Compound; Symmetry; Case; Theory; Remark; Highest optical phonon frequency at Γ [cm-1]; experiment
GeSi6C; P3m1, #156; +0.5% biaxial strain in the (0001) plane; DFT (PBEsol); without LO-TO splitting; 629; -
LiNbOsGe; F-43m, #216; -; DFT-LDA; without LO-TO splitting; 427; -
chalcopyrite ZnSnAs2; I-42d, #122; +0.5% biaxial strain in the (001) plane; optPBE-vdW; without LO-TO splitting; 219; -
Sr2Co3Ge; R-3m, #166; -; HSE06 hybrid DFT; "doubtful: the cell isn't fully relaxed; without LO-TO splitting"; 156; -
Nb8Hf; I4/mmm; -; SevenNet-0 (machine-learned potential); without LO-TO splitting; 153; -
AgAuAl2O4; P-6m2, #187; at 10 GPa; r2SCAN meta-GGA; without LO-TO splitting; 843; -
InGa6P7; I-4m2, #119; -; PET-MAD-S 1.6 (machine-learned potential); without LO-TO splitting; 388; -
Ti2TaW5; C2/m; +4.5% biaxial strain in the (001) plane; r2SCAN meta-GGA; without LO-TO splitting; 295; -
NbMn4In; F-43m, #216; -; DFT (PBEsol); without LO-TO splitting; 335; -
Ga3B2P5; Imm2, #44; -; DFT (PBEsol); without LO-TO splitting; 700; -
CsCl-type FeSi; -; at 12 GPa; r2SCAN meta-GGA; without LO-TO splitting; 376; FeSi (cubic B20, P213) at ambient pressure: highest zone-centre phonon 454 cm⁻¹ (single crystal, 4 K, far-infrared reflectivity)
BTe; P-3m1, #164; -; HSE06+D3; without LO-TO splitting; 1011; -